## the gas-phase dissociative electron attachment e⁻ + FeCpCl(CO)2 → FeCl(CO)2 + Cp⁻
ωB97M-V//ωB97X-D3(BJ) results
remark: not checked against measurements; a ground state's spin is unsure
thermochemical threshold Eth(0 K): 0.84 eV

## second saddle point along the reaction path for Si–Ge bond rupture by HF in water-solvated SiH(GeH3)(OH)-GeH3 (cluster model for SiGe), 3 further explicit waters, etchant at 1 mol/L, associative path; at this point: Si-Ge breaks
ωB97M-V/SMD//B3LYP-D4 results
Si-Ge Wiberg bond order (bond to the leaving group): 0.13
intrinsic atomic orbital (IAO) charge on the Si center: 1.27 e
leaving Ge atom charge (IAO): -0.37 e

## amorphous HfO2 with 6.7 OH/nm², WCl5 adsorbed, 1.19 nm² cell
transition-state theory on HSE06-D3(BJ)//r2SCAN+rVV10 results
remark: not checked against measurements; includes a rearrangement of the surface; one patch of a glass that a learned potential made
Ea(molecular desorption, 250 °C) in the Arrhenius rate law: 3.13 eV
log10 of the rate coefficient for molecular desorption in s⁻¹ at 150 °C: -19.2
log10 of the rate coefficient for molecular desorption in s⁻¹ at 250 °C: -12.1
log10 of the rate coefficient for molecular desorption in s⁻¹ at 350 °C: -7.2
log10 of the rate coefficient for molecular desorption in s⁻¹ at 450 °C: -3.7

## HNMe2 adsorbed on β-Si3N4(0001) with 6.0 OH and 6.0 NH per nm², coverage 0.67 per nm², intact
rev-vdW-DF2//r2SCAN+rVV10 results
remark: not checked against measurements; the surface is metastable, as it has a lower form
adsorption energy (negative if bound): -0.84 eV

## reaction Mo((CH3)3CN)2(HN(CH3)2)(N(CH3)2)(NH)* → Mo((CH3)3CN)2(N(CH3)2)(NH)* + HN(CH3)2* on Mo/N-terminated β-Mo2N(001)
r2SCAN+rVV10//rev-vdW-DF2 results
remark: the same calculation in rev-vdW-DF2 missed its lab check
energy barrier for the surface reaction from the adsorbed initial state: 0.12 eV

## wurtzite CoO(0001) with 5.7 bridging OH per nm² (a model of cobalt's native oxide), H2O adsorbed on a full inhibitor layer of acetylacetone (enol) (bound by Hacac + OH* → C5H7O2* + H2O; 2.8 per nm²), 1.40 nm² cell
r2SCAN+rVV10 results
remark: includes a rearrangement of the surface
shortest O–Co distance between the molecule and the surface (O in the molecule, Co in the surface): 2.03 Å
shortest H–O distance between the molecule and the surface (H in the molecule, O in the surface): 1.50 Å
largest O-H bond stretch on adsorption: 8 %
sum of the Bader net atomic charges over the adsorbed molecule: -0.01 e

## non-crystalline InGaZnO4 formed by cooling at 3 kelvin per picosecond, O atom (bonded to 2 In and 1 Zn; 2.41 Å from the defect) at an O vacancy holding two H (charge +2; as one H on metal and a hydroxyl; the missing O was bonded to 2 In, 1 Ga and 1 Zn; nearest metals Ga at 1.9 Å, Zn at 2.1 Å, In at 2.3 Å, In at 2.5 Å and Zn at 3.3 Å)
r2SCAN results
remark: not checked against measurements; a learned potential made the glass; without the cell's charged background, about 0.2 eV higher per unit of positive charge; with the core hole its sign may differ
O 1s BE shift (initial state only) vs. mean O BE of the defect-free film: 0.62 eV
initial-state oxygen 1s core-electron binding energy minus that of the same atom without the defect: 0.86 eV

## cubic Mo (molybdenum) (Im-3m), (110)-oriented surface, 15.6 Å slab, relaxed in the 1×1 cell, cut between atomic planes 2.23 Å apart
r2SCAN results
electron work function: 4.57 eV
experimental value: work function 4.95 eV ((110) face)

## aqueous complexation of the [Ga(HO2)2(H2O)4]⁺ cation by the HO2⁻ anion to produce [Ga(HO2)3(H2O)2] + 2 H2O, ligand, in any protonation state: peroxide
ωB97M-V/SMD//B3LYP-D4 with 12 explicit outer waters plus a DLPNO-CCSD(T) correction found without them results
remark: the same calculation in ωB97M-V/SMD missed its lab check; the method's mean absolute error on like measurements is 2.3 log units
log K for binding at 25 °C: 4.3

## α-cristobalite SiO2(101) with 4.9 Si-H per nm², etch step (*O)3SiH + HF(g) → (*O)2SiHF + *OH (HF breaking the Si-O back bond), 1.63 nm² cell
HSE06-D3(BJ)//r2SCAN+rVV10 results
calculated band gap of the thin slab before the reaction step, including surface states: 8.43 eV
slab HOMO energy vs. vacuum before the reaction step: -8.94 eV
vacuum-referenced lowest unoccupied eigenvalue of the slab prior to the step: -0.51 eV
calculated gap between the highest occupied and lowest unoccupied levels of the thin slab at the TS, including surface states: 8.13 eV
calculated band gap of the thin slab with adsorbed products, including surface states: 8.08 eV

## wurtzite gallium nitride (P63mc), Ta in an interstitial position
G0W0@r2SCAN + r2SCAN relaxation energies results
remark: a lower state may be missing; spin-orbit coupling matters here, and is left out; less sure for a partly filled d or f shell; an unsure finite-size correction; a charge may not be stable; the host's gap may be too narrow; the guest may have taken a host atom's site; not converged with the cell's size; not checked against measurements
charge-state transition level (5+/4+) referenced to the VBM: 0.66 eV
charge-state transition level (4+/3+) referenced to the VBM: 0.78 eV

## MoCl5 on the Si-precovered (16.9 atoms nm⁻²), Si-terminated tetragonal MoSi2(112) surface, 1.24 nm² cell
rev-vdW-DF2 results
remark: this method missed its lab check on clean surfaces; the surface itself rearranges; the layer rearranges into a lower form than its reference; an adsorbed state may be short-lived; the layer has a lower arrangement that the search missed
ΔE_ads relative to the clean surface (positive = weaker adsorption): 0.38 eV